Simulation summary

Formula & Symmetry & System & lab value & Method & Remark & Result \\
\hline
orthorhombic sodium aurate (NaAuO$_{2}$) & Cmcm, #63 & +2% uniaxial strain along [010] & - & AM05 & - & electron band mass 0.77 mₑ \\
orthorhombic TaNb$_{5}$Mo$_{6}$ & Immm, #71 & +3% biaxial strain in the (100) plane, other dimensions held & - & PBEsol & - & computed energy band gap 0.00 eV \\
tetragonal RbCuC$_{2}$ & P4$_{2}$/mmc, #131 & - & volume 25.13 Å³/atom (diffraction) & PBEsol & - & V/N 24.5 Å³/atom \\
tetragonal CoPt$_{6}$In & P4/mmm, #123 & -1% biaxial strain in the (001) plane & - & PBEsol & not the ground state & average DOS within approximately ±0.2 eV of the Fermi level 1.131 states/eV per atom; spin polarization near E$_{F}$ -24.34 %; maximum local spin moment 2.056 μ_B; MAE (positive for easy axis) 0.056 meV/atom; MCA energy density (+ easy axis, − easy plane) 0.606 MJ/m³; orbital moment m$_{orb}$ of the most strongly magnetic element 0.016 μ_B \\
trigonal AuPbBi & P3m1, #156 & - & - & MACE-MPA-0 (machine-learned potential) & - & formation energy from the elements -0.05 eV/atom \\
orthorhombic TlGaO$_{2}$ & Ima2, #46 & - & - & MACE-MPA-0 (machine-learned potential) & - & lowest optical-branch frequency at the BZ center (negative for an imaginary mode) 45.99 cm^-1 \\
tetragonal Pd$_{9}$InSn$_{2}$ & P4/mmm, #123 & - & - & LDA & - & average DOS within approximately ±0.4 eV of the Fermi level 0.643 states/eV per atom \\
wurtzite ZnO & P63mc & +2.4% biaxial strain in the (10-10) plane & unstrained ZnO (wurtzite, P63mc): electron mass 0.28 m_e (isotropic) & PBEsol & - & electron band mass 0.13 mₑ \\
tetragonal BeNa$_{2}$F$_{4}$ & I-42m, #121 & - & - & PBEsol & - & directionally averaged hole effective mass (harmonic mean) 4.682 mₑ \\
tetragonal Na$_{2}$HI & P4/mmm, #123 & - & - & PBEsol & - & n at 193 nm 2.019; extinction coefficient κ (λ = 193 nm) 0.752; long-wavelength refractive index n$_{∞}$ averaged over polarisation directions 1.840; Δn (n$_{e}$ − n$_{o}$) -0.019 \\
tetragonal ScSe$_{4}$ & P4/mcc, #124 & - & - & PBEsol & - & formation energy from the elements -0.79 eV/atom \\
SrMnInP & P4/nmm & - & - & PBEsol & - & lowest optical-branch frequency at the BZ center (negative for an imaginary mode) -42.85 cm^-1 \\
chalcopyrite silver thioaluminate & - & - & volume 20.80 Å³/atom (diffraction) & MS-PBEl & - & V/N 21.6 Å³/atom \\
YRu2Li3 & P6/mmm & - & - & r²SCAN & - & bulk modulus K 70 GPa \\
orthorhombic AlNbF$_{8}$ & Amm2, #38 & - & - & LDA & doubtful: it includes the strain energy of another functional's geometry & formation energy from the elements -3.33 eV/atom \\
MgVI4 & P2/m & - & - & PBEsol+DMFT & - & largest long-lived d-shell local moment in the paramagnetic state 3.020 μ_B; largest instantaneous d-shell magnetic moment 3.110 μ_B \\
Sn2Ta2O7 & C2/m & +3% biaxial strain in the (001) plane, other dimensions held & - & PBEsol & - & electron band mass 1.04 mₑ \\
trigonal SrMgHg$_{2}$In$_{2}$ & P-3m1, #164 & - & - & r²SCAN+SOC & - & average DOS within approximately ±0.2 eV of the Fermi level 0.351 states/eV per atom \\
tetragonal CaMgTl$_{2}$Al & I-4m2, #119 & - & - & MACE-MPA-0 (machine-learned potential) & without LO-TO splitting & ω$_{max}$(Γ) 205 cm^-1 \\
MgZn5Se2Te4 & P3m1 & - & - & HSE06 & - & electron band mass 0.15 mₑ \\
hollandite titanium(IV) oxide & - & - & TiO2 (P42/mnm): volume 10.40 Å³/atom (diffraction) & r²SCAN & - & V/N 12.9 Å³/atom \\
triclinic Cd$_{2}$SnGeP$_{4}$ & P1, #1 & - & - & r²SCAN & doubtful: it includes the strain energy of another functional's geometry & ΔE vs. I-4 order 53.84 meV/atom \\
IrSnTe4 & C2/m & P2/m order with 0% unlike pairs & - & HSE06 & doubtful: it includes the strain energy of another functional's geometry & ΔE vs. C2/m order 48.26 meV/atom \\
tetragonal BeCo$_{2}$Si & P4/mmm, #123 & - & - & HSE12s & - & lowest optical-branch frequency at the BZ center (negative for an imaginary mode) 215.7 cm^-1 \\
Ca2ScAg4Ge3 & P-4m2 & - & - & MACE-MPA-0 (machine-learned potential) & without LO-TO splitting & ω$_{max}$(Γ) 195 cm^-1 \\
cubic In$_{2}$Bi & Fm-3m, #225 & - & - & PBEsol & doubtful: differences from other cells or methods may come from unequal k-meshes, smearings or other settings; without LO-TO splitting & ω$_{max}$(Γ) 91 cm^-1 \\
cubic CoCu$_{3}$ & Pm-3m, #221 & spins parallel & - & PBEsol & - & computed energy band gap 0.00 eV \\
monoclinic tin ditelluride (SnTe$_{2}$) & P2$_{1}$/c, #14 & - & - & HSE06+D3 & - & computed energy band gap 1.03 eV \\
hexagonal Ge$_{3}$SiC$_{4}$ & P-6m2, #187 & - & - & r²SCAN+rVV10 & - & unit cell dimension a 3.183 Å; lattice parameter c 13.74 Å; density 4.050 g/cc; mean NN distance 1.838 Å \\
monoclinic BaAs$_{2}$H$_{8}$ & C2/m, #12 & - & - & TASK & - & computed energy band gap 2.92 eV \\
FeCo3Ru4Ni6 & Pm & - & - & HSE06 & doubtful: the cell isn't fully relaxed & formation energy from the elements 0.01 eV/atom \\
B2 RhIn & - & +3% biaxial strain in the (001) plane & - & HSE06 & - & computed energy band gap 0.00 eV \\